Simulation summary

| Crystal | Space group | System | experiment | Method | Remark | Result |
|---|---|---|---|---|---|---|
| wurtsalt ZnZrN₂ | P3m1 | +1.5% biaxial strain in the (0001) plane | - | HSEsol | - | calculated min. direct gap 3.724 eV |
| trigonal CsIrSe₂ | P3̄m1 | - | - | RS-DDH | - | calculated min. direct gap 2.042 eV |
| hexagonal MgO | P6₃/m | - | MgO (magnesia, Fm-3m): band gap = 7.8 eV | DD-RSH-CAM | - | calculated min. direct gap 7.380 eV |
| zinc-blende AlAs | F-43m | +1.2% shear strain between [001] and [110] | unstrained AlAs (zinc blende, F-43m): smallest direct gap = 2.9 eV (photoresponse of surface barrier contact) | DFT (LDA) | - | calculated min. direct gap 1.729 eV |
| tetragonal ordered AlP₀.₄As₀.₆ | I4̄m2 | on the lattice of Ga5P2As3 | - | hybrid DFT (HSE06) | - | calculated min. direct gap 2.259 eV |
| monoclinic BiSb₃S₄Te₂ | Cm | - | - | r²SCAN+D3(BJ) | - | calculated min. direct gap 0.793 eV |
| rhombohedral Na₄BeAs₂ | R3̄m | - | - | DFT (PBEsol) | - | calculated min. direct gap 0.727 eV |
| rhombohedral ordered MgSe₀.₂₅Te₀.₇₅ | R3m | - | - | DD-r²SCANH+SOC | - | calculated min. direct gap 3.319 eV |
| monoclinic Sr₂PbO₄ | P2₁/m | - | Sr2PbO4 (orthorhombic Pbam): band gap = 1.75 eV (powder, 300 K, UV-Vis diffuse reflectance) | DD-r²SCANH | - | calculated min. direct gap 4.368 eV |
| tetragonal PbSi₆C₇ | I4̄m2 | - | - | hybrid DFT (HSE06) | - | calculated min. direct gap 1.619 eV |
| trigonal YGa₄AlN₆ | P3m1 | - | - | hybrid DFT (HSE06) | - | calculated min. direct gap 3.045 eV |
| Ag2InGaSe4 | I-42m | - | AgGa0.5In0.5Se2 (alloy, I-42d): band gap = 1.4 eV (optical transmission edge) | rMS-RPBEl | doubtful: the gap is so narrow that the bands may be crossed or inverted | calculated min. direct gap 0.018 eV |
| TiNH | F-43m | - | - | revPBE0 | - | calculated min. direct gap 2.110 eV |
| trigonal ScGaAlN₃ | P3m1 | -1% uniaxial strain along [1-100] | - | M06-SX | - | calculated min. direct gap 3.575 eV |
| wurtz-stannite Cu₂CdSiSe₄ | - | +4.5% shear strain between [100] and [001] | - | hybrid DFT (HSE06) | - | calculated min. direct gap 1.555 eV; ΔE vs. the undeformed cell 3.238 meV per atom; shear stress σ_s 1.008 GPa |
| rhombohedral LiScTe₂ | R3̄m | - | - | M06 | - | calculated min. direct gap 2.667 eV |
| tetragonal GaSb | P4₂/mnm | - | GaSb (F-43m): band gap = 0.8 eV (80 K, optical absorption edge) | hybrid DFT (HSE06) | - | calculated min. direct gap 0.766 eV |
| monoclinic SrNb₂Se₆ | C2/m | - | - | DFT (PBEsol) | - | calculated min. direct gap 0.448 eV |
| orthorhombic AgLiTe | Pnma | - | - | DFT (r2SCAN) | - | calculated min. direct gap 1.234 eV |
| tetragonal Rb₂ZnBr₄ | I4/mmm | - | - | N12-SX | - | calculated min. direct gap 3.779 eV |
| monoclinic Rb₂InSbTe₄ | P2/m | on the lattice of Rb2YSbTe4 | - | optB88-vdW | - | calculated min. direct gap 0.648 eV |
| rhombohedral ordered PbS₀.₆Se₀.₄ | R3̄m | -3% uniaxial strain along [0001] | - | hybrid DFT (HSE06) | - | calculated min. direct gap 0.737 eV; ΔE vs. the undeformed cell 4.189 meV per atom; longitudinal stress in uniaxial tension (+) or compression (−) -1.562 GPa |
| rhombohedral Te₂Se | R3m | -1% biaxial strain in the (0001) plane | - | DFT (LDA) | - | calculated min. direct gap 0.715 eV |
| tetragonal MgY₂ZrN₄ | I4̄2m | - | - | PBE0 | - | calculated min. direct gap 4.046 eV; Hill shear modulus 40.55 GPa; VRH Young's modulus 109.4 GPa; C11 151.4 GPa; C12 102.7 GPa; C13 108.7 GPa |
| tetragonal Na₂LiAsSe₄ | I4̄ | - | - | DFT (r2SCAN) | - | calculated min. direct gap 1.280 eV |
| tetragonal GeSe₂ | I4̄2d | +1.5% biaxial strain in the (110) plane | unstrained GeSe2 (P21/c): band gap = 2.5 eV (crystalline) | r²SCAN+D3(BJ)-ATM | - | calculated min. direct gap 2.217 eV |
| monoclinic BiIn₂SbTe₆ | Pm | - | - | HSE06+D3(BJ) | - | calculated min. direct gap 0.645 eV |
| LaCuOS | Cmme | - | LaCuOS (P4/nmm): band gap = 3.1 eV | hybrid DFT (HSE06) | - | calculated min. direct gap 2.476 eV |
| tetragonal Pb₄CaTe₅ | I4/mmm | - | - | hybrid DFT (HSE06) | - | calculated min. direct gap 1.464 eV |
| K4Se3S | P3m1 | - | - | PBE0 | - | calculated min. direct gap 2.781 eV; Hill shear modulus 9.19 GPa; VRH Young's modulus 23.00 GPa; C11 34.00 GPa; C12 16.16 GPa; C13 6.95 GPa |
| rhombohedral LiMgSeI | R3m | - | - | SCAN0 | - | calculated min. direct gap 5.084 eV |
| tetragonal ordered Cd₀.₅Hg₀.₅Te | I4̄2d | - | - | MGGAC | - | calculated min. direct gap 1.224 eV |